DFT results

According to PBE, InAlAsSb (R3m) (at 1 GPa) has a ΔV/V0 of -1.939 %.
According to PBEsol, cubic CaTiO3 (Pm-3m) (at 8 GPa) has a mean atomic volume of 10.9 Å3/atom. Experiment gives CaTiO3 (Pnma) at ambient pressure a volume of 11.18 Å³/atom (diffraction).
At the GFN1-xTB (tight binding) level, rhombohedral molybdenum disulphide (at 1.5 GPa) (remark: doubtful: it relaxed to a cell whose proportions differ from the given one's by over 8%) shows a lowest zone-center optical phonon frequency (negative if imaginary) of 243.5 cm-1.
According to WC, HfNbO4 (P-4m2) has a density of states within about 0.2 eV of the Fermi energy of 0.654 states/eV per atom.
According to PBE, Hf3NbN4 (R-3m) (-3% biaxial strain in the (0001) plane, other dimensions held) has a calculated energy band gap of 0.00 eV.
At the PBE level, Ba2BiTaO6 (Pmm2) (remark: doubtful) shows a me* of 1.18 m_0.
At the PET-OMAD-S (machine-learned potential) level, ScBiO2Te (I4mm) (-3% biaxial strain in the (110) plane) shows a mean atomic volume of 16.9 Å3/atom.
According to r²SCAN, ordered Sr0.5Ca0.5RuO3 (Imm2) (+1.5% uniaxial strain along [100], other dimensions held) has a density of states within about 0.2 eV of the Fermi energy of 0.286 states/eV per atom, an electron spin polarization in an energy window around EF of -99.91 %, a largest local spin magnetic moment μ_spin of 1.439 Bohr magnetons, an energy difference ΔE with respect to the unstrained lattice of 2.086 meV/atom and a uniaxial normal stress (compression negative) of 4.210 GPa.
At the r²SCAN level, Li2BiNbO6 (R-3) shows a me* of 0.66 m_0.
At the PBE level, HfWN2 (P-6m2) shows a density of states within about 0.2 eV of the Fermi energy of 0.290 states/eV per atom, an avg. Fermi velocity vF of 2.657 10⁵ m/s, a G_VRH of 153.3 GPa, a Hill-averaged Young's modulus of 391.6 GPa, an elastic stiffness c11 of 542.7 GPa and an elastic stiffness c12 of 194.8 GPa.
At the PBEsol level, Cs2Pt3S2Se2 (Fmm2) shows a mean atomic volume of 27.5 Å3/atom.
At the r2SCAN+D3(BJ) level, In3GaSe3S (P3m1) (+1% biaxial strain in the (0001) plane) shows a calculated energy band gap of 0.78 eV.
According to PBE, tantala (Cmmm) has a mean atomic volume of 14.1 Å3/atom. Experimentally, Ta2O5 (Pmmm) has a volume of 12.73 Å³/atom (diffraction).
At the r²SCAN level, Co4NiSi10 (Immm) (at 8 GPa) shows a density of states within about 0.4 eV of the Fermi energy of 0.259 states/eV per atom.
At the rev-vdW-DF2 level, ReSeTe (P-6m2) shows a mean atomic volume of 22.8 Å3/atom.
At the PET-OMat-S (machine-learned potential) level, LuFe2B2C (I4/mmm) shows a mean atomic volume of 10.8 Å3/atom.
At the LDA level, BeCd2HgSe4 (Pmm2) shows a ΔHf of -0.45 eV/atom.
According to PBEsol, lanthanum scandate (P63/mmc) (+2% uniaxial strain along [0001]) has a static dielectric constant ε0 of 19.9. As measured, unstrained LaScO3 (Pnma) has a static permittivity of 30 (298 K).
At the PBEsol level, ordered Si0.5Ge0.125Sn0.375 (Cmm2) shows a ΔHf of 0.12 eV/atom.
According to PBEsol, alpha-quartz silicon dioxide has a mean atomic volume of 12.0 Å3/atom. When SiO2 (P3221) is measured, the volume is 12.58 Å³/atom (diffraction).
According to PBE+D3(BJ), ordered MoS0.5SeTe0.5 (P3m1) has an a-axis lattice constant of 3.296 angstrom, a c of 12.83 angstrom, a D_calc of 7.009 g/cc, an average nearest-neighbour interatomic distance of 2.522 angstrom, a shortest Te nearest-neighbour distance of 2.698 angstrom and a first-shell Te bond distance (max.) of 2.698 angstrom.
According to PBEsol, WMo2Si6 (C222) (-3% uniaxial strain along [010]) has a mean atomic volume of 13.0 Å3/atom.
At the PBE level, NbHf2MoC4 (Cmm2) shows a calculated energy band gap of 0.00 eV.
At the r2SCAN+D3(BJ) level, NbSTe (R3m) shows a calculated energy band gap of 0.00 eV.
According to PBE, RbSr2AsI2 (P-6m2) has a calculated energy band gap of 0.90 eV.
At the LDA level, ordered Sn0.5Ge0.5Se2 (P21/c) (remark: doubtful) shows a density of states within about 0.4 eV of the Fermi energy of 0.265 states/eV per atom.
At the PBE level, ordered Cd0.5Hg0.5O (P4/mmm) (+2.25% uniaxial strain along [100]) shows a density of states within about 0.2 eV of the Fermi energy of 0.150 states/eV per atom, an energy difference ΔE with respect to the unstrained lattice of 2.062 meV/atom and a uniaxial normal stress (compression negative) of 2.056 GPa.
According to PET-OMat-S (machine-learned potential), Na5LiS6 (Amm2) has a lowest zone-center optical phonon frequency (negative if imaginary) of -73.56 cm-1.
At the PBEsol level, La3TaO7 (C2221) shows a directionally averaged hole effective mass (harmonic mean) of 1.935 m_0.
According to PBEsol, Mg2PbSnS4 (Cmmm) (remark: without LO-TO splitting) has an ω_max(Γ) of 273 cm-1.
At the MACE-MPA-0 (machine-learned potential) level, AgAuSc2O4 (P-6m2) shows a ΔHf of -2.36 eV/atom.
According to PBEsol, BaGe (Cmcm) (remark: doubtful) has an avg. Fermi velocity vF of 3.530 10⁵ m/s.